DFT results

1. BeMnTe2 (I-42d, No. 122): GGA-PBEsol volume 25 Å³/atom
2. tetragonal BaTiO3 (P4mm), +1.2% uniaxial strain along [110]: GGA-PBEsol volume 13 Å³/atom [measured: unstrained BaTiO3 (P4mm): volume 12.86 Å³/atom (diffraction)]
3. Mg2RuH6 (Fm-3m): r²SCAN-L volume 8 Å³/atom
4. FeCoPd4Ni5 (Cm, No. 8), ε_biax = -1.5% in the (001) plane: SevenNet-0 (machine-learned potential) volume 13 Å³/atom
5. TeAs2 (P-3m1, No. 164), at 1.5 GPa: r²SCAN+D3(BJ) volume 24 Å³/atom
6. CdHg2S2Se (Cmc2_1, No. 36), at 4.5 GPa: GGA-PBEsol volume 25 Å³/atom
7. BAl2N2As (P3m1, No. 156): PET-OMAD-S (machine-learned potential) volume 12 Å³/atom
8. H6SeSBr2 (R3m, No. 160), ε_biax = +0.5% in the (0001) plane: MACE-MPA-0+D3(BJ) (machine-learned potential) volume 17 Å³/atom